## AgC4N3 in Ima2
r2SCAN+D4 results
net magnetic moment: 0.00 μB per atom

## Al2As2Ir3Pt2RbZr2 in #164, helium interstitial
r²SCAN results
remark: in a cell of 36 atoms
binding energy of one added He atom: -0.47 eV
volume that one added He atom takes up: 6.0 Å³

## Ir4SiTa in #11
r²SCAN results
volume: 14.6 Å³ per atom

## tetraindium triselenide (In4Se3) in #58
DD-RSH-CAM with spin-orbit coupling results
theoretical band gap: 0.58 eV
experimental value: band gap = 0.65 eV

## LiInO2 in R-3m, F on O's site
a hydrogen-like model (on r2SCAN's band mass) results
remark: a hydrogen-like estimate
dopant donor level below the conduction-band bottom, by HSE06: 0.01 eV
defect's deepest level by HSE06, from the nearer band edge: 0.01 eV

## Ca3CdO4 in #139
r²SCAN results
bulk modulus: 123 GPa

## Nb2O14Ti3W in #11
r2SCAN+rVV10 results
volume: 12.3 Å³ per atom

## CdMg2Se2Te in #44
r²SCAN results
shear modulus: 16 GPa
Young's modulus: 43 GPa

## Ca4F4O8WY2 (111) surface in #2
r2SCAN+rVV10 results
surface energy: 0.82 J/m²

## As3CaKNaTa in #62
r²SCAN results
formation energy: -0.76 eV per atom

## As2DyK3O8 in #164
HSE results
density: 4.07 g/cm³
energy above competing phases: 11 meV/atom

## Cs4S4Sn in #218
r2SCAN+rVV10 results
density: 3.80 g/cm³
energy above competing phases: -39 meV/atom
cohesive energy: 3.39 eV/atom